We ran PET-MAD-S 1.6 (machine-learned potential) on Sr3SSe2 (P-3m1) (+0.5% axial strain in the [1-100] direction) and found that its average volume per atom is 30 Å³/atom. When ZrAuAl2 (P4/mmm) is calculated with DFT-HSE06, the average volume per atom is 17 Å³/atom. When ordered Sn0.125Si0.875 (Cm) (+1.6% biaxial strain parallel to (001)) is calculated with DFT-PBEsol, the average volume per atom is 22 Å³/atom. We ran mBEEF on TiPtSi (Pnma) and found that its average volume per atom is 14 Å³/atom. We ran HISS on IrO2 (P42/mnm) (+1% uniaxial strain along [100]) and found that its average volume per atom is 10 Å³/atom. In the lab, unstrained IrO2 (P42/mnm) shows a volume of 10.68 Å³/atom (diffraction). We ran rev-vdW-DF2 on NiIn4 (Pm-3m) and found that its average volume per atom is 25 Å³/atom. We ran DFT (LDA) on AuRhIn2 (P4/mmm) and found that its average volume per atom is 17 Å³/atom. We ran DFT (LDA) on Sn2Te2Se (C2/m) and found that its average volume per atom is 28 Å³/atom. When LaAuGe (P-6m2) is calculated with DFT-PBEsol, the average volume per atom is 23 Å³/atom. As measured, LaAuGe (P63mc) has a volume of 23.45 Å³/atom (diffraction). When ZrCu6Al (P4/mmm) is calculated with rMS-RPBEl, the average volume per atom is 13 Å³/atom. We ran PET-OMAD-S (machine-learned potential) on Cd4Hg2S3Te3 (Cm) and found that its average volume per atom is 29 Å³/atom. We ran DFT-r2SCAN on ordered Mg0.5Cd0.5HOCl (P3m1) and found that its average volume per atom is 14 Å³/atom. We ran PET-MAD-S 1.6 (machine-learned potential) on 4H-Au (P63/mmc) and found that its average volume per atom is 18 Å³/atom. In the lab, Au (Fm-3m) shows a volume of 16.88 Å³/atom (293 K, diffraction). We ran DFT-r2SCAN on WTaN2 (P3m1) and found that its average volume per atom is 12 Å³/atom. When CuNb2S5O (P1) is calculated with r2SCAN+rVV10, the average volume per atom is 21 Å³/atom. We ran TM on MgLa3N (Pm-3m) and found that its average volume per atom is 27 Å³/atom.